[hybrid DFT (HSE06)] Cs2CaZn2Se2S2 (space group C2/m): formation energy = -1.36 eV/atom
[DD-RSH-CAM] h-GaTe, Ge_Te defect, 1 in 16: calculated widest gap near the Fermi level = 0.993 eV, calculated gap between filled and empty levels = 0.993 eV [experiment: GaTe (P63/mmc): smallest direct gap = 1.45 eV (film, optical transmission)]
[N12] Mo₃Ta₄ (space group I4/mmm, tetragonal), Zr_Ta defect (14-fold site), 1 in 20 (remark: doubtful: it includes the strain energy of another functional's geometry): substitution energy = 0.69 eV
[hybrid DFT (HSE06)] NiRu₃ (space group P-6m2, hexagonal): density of states within about 0.2 eV of the Fermi level = 0.598 states/eV per atom, mean Fermi velocity = 6.203 10⁵ m/s
[DFT (PBEsol)] M-type LuO₄Ta (space group C2/c, monoclinic), Nb_Lu defect, 1 in 4: net spin moment of the cell = 1.997 μB, largest spin moment on one atom = 1.196 μB
[PBEsol+DMFT] MgMn₂Rh₃ (space group P4/mmm, tetragonal): largest lasting moment of a d shell in the paramagnet = 3.789 μB, largest instantaneous moment of a d shell = 3.923 μB
[DFT (r2SCAN)] As₄La₃P₂Y₃ (space group C2, monoclinic): formation energy = -1.83 eV/atom
[hybrid DFT (HSE06)] (010)-oriented CdPb₂S₂Se surface (space group P1, triclinic), 8.4 Å film: mean distance to the nearest neighbour = 2.678 Å, distance between the film's outermost nuclei = 7.314 Å, shortest distance between two atoms = 2.581 Å
[PET-OMat-S (machine-learned potential)] CoTa₈ (space group I4/mmm, tetragonal): elastic constant C44 = 45.95 GPa, Poisson's ratio (Hill average) = 0.383, longitudinal speed of sound in a polycrystal = 4.011 km/s, transverse speed of sound in a polycrystal = 1.748 km/s, elastic Debye temperature = 226.9 K
[rev-vdW-DF2] In₅S₇ (space group C2/m, monoclinic): density of states within about 0.4 eV of the Fermi level = 0.164 states/eV per atom
[DFT (PBEsol)] AlMo₂W (space group P4₂/mmc, tetragonal), Mo_Al[0] defect, 32-atom cell: density of states within about 0.4 eV of the Fermi level = 0.510 states/eV per atom
[evGW0@r²SCAN] wurtzite AlN (space group P63mc), V substituting for Al, 1 in 36: calculated gap between filled and empty levels = 3.117 eV
[hybrid DFT (HSE06)] B₂CSe (space group I-42d, tetragonal): lattice constant a = 4.299 Å, lattice constant c = 8.409 Å, density = 4.813 g/cm³, mean distance to the nearest neighbour = 1.767 Å, mean distance from Se to its 4 nearest neighbours = 2.080 Å
[r²SCAN+rVV10] H3OBr (space group R3m), sheet, 2 layers: electron effective mass = 0.47 m_e
[HISS] Pd₈PtTe₆ (space group Pm, monoclinic), middle pair: density of states within about 0.4 eV of the Fermi level = 0.397 states/eV per atom
[optB86b-vdW] BaInSb (space group Pnma, orthorhombic), Bi_Sb defect, 1 in 8 (remark: doubtful: it includes the strain energy of another functional's geometry): substitution energy = 0.30 eV
[MACE-MPA-0 (machine-learned potential)] Hf2ZrTiN2 (space group Amm2): volume = 14.9 Å³/atom
[DFT-LDA] (010)-oriented CuRh₅Y₆ surface (space group Cmmm, orthorhombic), 14.3 Å film (remark: doubtful: it includes the strain energy of another functional's geometry): surface energy = 1.60 J/m2
[DFT (r2SCAN)] CrMo₇ (space group R-3m, rhombohedral), Mo_Cr[0] defect, 32-atom cell: density of states within about 0.4 eV of the Fermi level = 0.646 states/eV per atom
[MS-PBEl] BaCa2Mg (space group P4/mmm), (110) surface, 5.5 Å film: work function = 2.38 eV
[mBEEF] InO₃Si (space group P-31m, trigonal): calculated smallest direct gap = 3.513 eV
[hybrid DFT (HSE06)] GaAl7Sb4As4 (space group Pmm2): energy of mixing from GaAl7As8 and GaAl7Sb8 in the Pmm2 structure = 37.69 meV/atom
[optB88-vdW] TiWB2 (space group Amm2), neutral W-on-Ti antisite, 28-atom cell: density of states within about 0.4 eV of the Fermi level = 0.281 states/eV per atom
[hybrid DFT (HSE06)] Cs₃O₄Os (space group I4/mmm, tetragonal), v_O[0] defect, 32-atom cell: density of states within about 0.4 eV of the Fermi level = 0.147 states/eV per atom, spin polarisation near the Fermi level = 68.11 %, net spin moment of the cell = 6 μB, largest spin moment on one atom = 0.941 μB
[DFT-LDA] Ag₂STe₂ (space group P-1, triclinic): density of states within about 0.4 eV of the Fermi level = 0.395 states/eV per atom
[MS-PBEl] Bi₂CdCu₂Sn (space group P-4m2, tetragonal) (remark: doubtful): density of states within about 0.4 eV of the Fermi level = 0.341 states/eV per atom, energy of mixing from CuSnBi and CuCdBi in the F-43m structure = 7.560 meV/atom
[DFT (PBEsol)] stillwellite-type BO₅PSr: formation energy = -2.79 eV/atom
[DFT (r2SCAN)] (110)-oriented Au₃La₃Pd₂ surface (space group Cmcm, orthorhombic), 7.7 Å film: density of states within about 0.2 eV of the Fermi level = 0.621 states/eV per atom
[DFT (PBEsol)] CdMgTe₂ (space group Fdd2, orthorhombic): electron effective mass = 0.12 m_e
[v2-sregTM] AsP₃Sn₂Zn₂ (space group C2, monoclinic), Si_P defect (site 2 of 2), 8.33% Si: calculated widest gap near the Fermi level = 0.696 eV, calculated gap between filled and empty levels = 0.000 eV
[DFT-LDA] Ir8Pd (space group I4/mmm), (100) surface, 8.1 Å film: work function = 4.88 eV
[r²SCAN+rVV10] (100)-oriented Al₅NbNi₂ surface (space group I4/mmm, tetragonal), 9.8 Å film (remark: doubtful): density of states within about 0.2 eV of the Fermi level = 0.325 states/eV per atom